Simulation summary

1. Ti5CuAl3 [P6_3/mcm], (11-22)-oriented surface: DFT-r2SCAN surface energy per unit area 1.88 J/m^2
2. In17NbMo2TcO36 [P1]: DFT-r2SCAN theoretical density 6.92 g cm⁻³, decomposition energy ΔEd (compound minus competing phases) 46 meV per atom, cohesive energy 4.83 eV atom⁻¹
3. BaRu2Ga5 [C2/m]: DFT-r2SCAN theoretical density 6.72 g cm⁻³, decomposition energy ΔEd (compound minus competing phases) 27 meV per atom, cohesive energy 4.07 eV atom⁻¹, total DOS at the Fermi energy 0.29 per eV per atom
4. TlF3·H2O [C2/m], (001)-oriented surface: r2SCAN+rVV10 surface energy per unit area 0.31 J/m^2
5. TiSb2 [I4/mcm]: DFT-r2SCAN volume per atom 21.7 Å³ per atom [observed: volume = 21.42 Å³/atom (293 K, diffraction)]
6. Sc3BO6 [Pnma]: DFT-r2SCAN magnetic moment per atom 0.00 μ_B/atom
7. Dy16O23(O2) [P1]: DFT-HSE06 (remark: 4f levels left out) calculated bandgap energy 5.46 eV
8. γ-TiCu [P4/nmm], (110) surface: DFT-r2SCAN WF 4.46 eV
9. Cr5B4 [Immm], (101)-oriented surface: DFT-r2SCAN surface energy per unit area 2.77 J/m^2
10. GdAgGe28Te6Se24 [Pm]: DFT-r2SCAN (remark: the magnetic order is undecided) maximum local magnetic moment 6.99 Bohr magnetons, μ0M 0.05 T, magnetic energy difference ΔE = E_other − EFM (lowest-energy other order) 0.0 meV per magnetic atom
11. ordered Ga0.75Al0.25N [Pm], Cu_{i}: a hydrogen-like model (on r2SCAN's band mass) (remark: a hydrogen-like estimate) defect donor level below the conduction band edge 0.04 eV, ionisation energy of the defect's deepest level with respect to the closer band edge 0.04 eV
12. Sn2GeO6 [P2_1/c]: DFT-r2SCAN volume per atom 11.0 Å³ per atom
13. LaMn2Ni3 [Cmmm]: DFT-r2SCAN magnetic moment per atom 0.00 μ_B/atom
14. Ag2CdSnSe2S2 [Pc], (010)-oriented surface: the study of adsorption in HSE06+D4 (starting from r2SCAN+rVV10's structures) O adsorption energy (HSE06+D4) 2.44 eV, S adsorption energy (HSE06+D4) 0.83 eV, difference in adsorption energies ΔE_ads(O) − ΔE_ads(S) from D4-corrected HSE06 1.61 eV
15. NaLiCu2Si4O12 [C2/m]: r2SCAN+U incompressibility 69 GPa
16. SrDy3Si4 [P2_1/m]: r2SCAN+rVV10 volume per atom 22.6 Å³ per atom
17. CeSc6In9(BO3)16 [R-3]: DFT-HSE06 heat of formation -2.59 eV atom⁻¹
18. Ag6GeO4(SO4) [I4_1/amd]: DFT-r2SCAN modulus of rigidity (G) 21 GPa, tensile modulus 59 GPa
19. Zr15Co13Bi15 [R3m]: DFT-r2SCAN volume per atom 20.4 Å³ per atom
20. P2O3 [P21], (001) surface: r2SCAN+rVV10 surface energy per unit area 0.12 J/m^2
21. Ba2Sn [Pnma]: r2SCAN+rVV10 theoretical density 5.02 g cm⁻³, decomposition energy ΔEd (compound minus competing phases) -63 meV per atom, cohesive energy 3.41 eV atom⁻¹
22. V4O5 [I4/m]: DFT-HSE06 calculated bandgap energy 1.69 eV
23. olivine Mg2GeO4: r2SCAN+rVV10 heat of formation -2.60 eV atom⁻¹
24. AgCuSc2O4 [R-3m]: r2SCAN+rVV10 heat of formation -2.58 eV atom⁻¹
25. AgS [Pbca]: the study of doping limits (r2SCAN+rVV10, against HSE06's band edges) EF − EV at the p-type doping limit -0.37 eV
26. Ti2CoAl3 [P6_3/mmc]: DFT-r2SCAN average vacancy-set energy 2.30 eV
27. Ni5Zn3Ga2 [C2/m], slab: large: DFT-r2SCAN ΔE_H* (r2SCAN) -0.62 eV, *CH3 adsorption energy ΔE from r2SCAN 0.71 eV, atomic hydrogen adsorption energy minus CH3 adsorption energy from the r²SCAN meta-GGA -1.32 eV
28. Ti3GaGe2Sb2Te [P-4m2]: DFT-r2SCAN modulus of rigidity (G) 63 GPa, tensile modulus 152 GPa
29. CaIn2Se4 [R-3m]: an optimally tuned hybrid (PBE-based, with a spin-orbit correction) calculated energy difference ΔEg between the smallest direct and fundamental band gaps using the optimally tuned (OT) hybrid 0.00 eV
30. GdTaO4 [P2_1/c]: DFT-r2SCAN volume per atom 12.7 Å³ per atom [observed: GdTaO4 (P2/c): volume = 12.61 Å³/atom (diffraction)]
31. hexagonal diamond Si [P6_3/mmc]: DFT-r2SCAN volume per atom 20.2 Å³ per atom [observed: Si (Fd-3m): volume = 20.02 Å³/atom (diffraction)]
32. Na2CaTaAs3 [Pnma]: DFT-r2SCAN weighted surface energy of the Wulff shape 0.44 J/m^2, proportion of the equilibrium particle surface occupied by the dominant facet type 44 %, flatness of the crystal's equilibrium form 1.46, degree of elongation of the equilibrium particle shape 1.74, equilibrium crystal shape (ECS) sphericity Ψ 0.83, energy of formation for a particle 5 nanometres in size -0.642 eV atom⁻¹